Calculated properties

MACE-MPA-0 (machine-learned potential) run on MgZrIrCo in No. 216, +3% biaxial strain parallel to (110) finished: atomic volume = 16.5 Å³ per atom
r²SCAN run on NbNi3 in Pmmn finished: atomic volume = 12.0 Å³ per atom; vs lab value: volume = 12.32 Å³/atom (diffraction)
B3LYP run on Mg3CdSTe3 in No. 160 finished: atomic volume = 32.1 Å³ per atom
SCAN+rVV10 run on LiCa4Ga3N6 in Im-3m finished: atomic volume = 15.9 Å³ per atom
r²SCAN run on Y2CuIn in Fm-3m finished: atomic volume = 24.1 Å³ per atom
PET-OMat-S (machine-learned potential) run on NiCu3Ag2 in P-3m1 finished: atomic volume = 13.7 Å³ per atom
r²SCAN run on BaAu5 in No. 191 finished: atomic volume = 22.3 Å³ per atom; vs lab value: volume = 21.23 Å³/atom (diffraction)
r²SCAN run on AgCuZnSiSe4 in No. 82, +0.5% biaxial strain parallel to (100) finished: atomic volume = 22.7 Å³ per atom
HSE06 run on CdRhPdZn in No. 216 finished: atomic volume = 15.2 Å³ per atom
r2SCAN+rVV10 run on CoPS in No. 198 finished: atomic volume = 13.0 Å³ per atom
r²SCAN run on NaBaP in P4/nmm finished: atomic volume = 28.4 Å³ per atom; vs lab value: NaBaP (P-62m): volume = 28.37 Å³/atom (diffraction)
HSE06 run on WZn2Ga in No. 123 finished: atomic volume = 14.5 Å³ per atom
GGA-PBEsol run on TiNb2AlC3 in No. 160 finished: atomic volume = 11.7 Å³ per atom
GGA-PBEsol run on KNbTe2 in No. 194 finished: atomic volume = 27.2 Å³ per atom
GGA-PBEsol run on SrPdCuGe2 in I-4m2, at 4 GPa finished: atomic volume = 18.0 Å³ per atom
MACE-MPA-0 (machine-learned potential) run on Mg3Zn2Se5 in No. 166 finished: atomic volume = 20.2 Å³ per atom
r²SCAN run on LiBa2AgP2 in No. 187 finished: atomic volume = 25.8 Å³ per atom
MACE-MPA-0+D3(BJ) (machine-learned potential) run on anticotunnite Na2S finished: atomic volume = 20.4 Å³ per atom; vs lab value: Na2S (Fm-3m): volume = 23.39 Å³/atom (diffraction)
r2SCAN+D3(BJ) run on Cs2GeF2Cl4 in No. 139, pressure: 1 GPa finished: atomic volume = 25.8 Å³ per atom
r²SCAN run on Ga4NP2Sb in No. 156, uniaxially strained by +1% along [1-100] finished: atomic volume = 19.9 Å³ per atom
r²SCAN run on rhombohedral BaTiO3 in R3m, +1.6% biaxial strain in the (11-20) plane finished: atomic volume = 13.4 Å³ per atom; vs lab value: unstrained BaTiO3 (R3m): volume = 12.84 Å³/atom (diffraction)
PET-OMat-S (machine-learned potential) run on HfVB4 in Pmmm, 1 + 1 superlattice finished: atomic volume = 9.0 Å³ per atom
HSE06 run on NiSn in P213 finished: atomic volume = 16.0 Å³ per atom; vs lab value: NiSn (P63/mmc): volume = 18.18 Å³/atom (diffraction)
PET-OMat-S+D3(BJ) (machine-learned potential) run on Rb2CdCl2Br2 in No. 139 finished: atomic volume = 33.3 Å³ per atom
GGA-PBEsol run on ScAuF6 in No. 148 (remark: doubtful) finished: atomic volume = 15.1 Å³ per atom
r²SCAN run on NaO2Cl in No. 15 finished: atomic volume = 14.7 Å³ per atom
PET-OMAD-S (machine-learned potential) run on CrB-type YGe in Cmcm finished: atomic volume = 22.0 Å³ per atom
MACE-MPA-0 (machine-learned potential) run on Cu2ZnSnSe3S in No. 8 finished: atomic volume = 23.0 Å³ per atom
Stillinger-Weber (force field) run on Cd3ZnS3Te in No. 156, -3% biaxial strain parallel to (0001) finished: atomic volume = 24.4 Å³ per atom
r²SCAN run on Ba2NiZn in R3m finished: atomic volume = 35.8 Å³ per atom
r2SCAN+rVV10 run on NiC2N2Se2 in C2/m finished: atomic volume = 17.3 Å³ per atom
PET-OMat-S (machine-learned potential) run on Cs2SrOsO6 in No. 225 finished: atomic volume = 17.5 Å³ per atom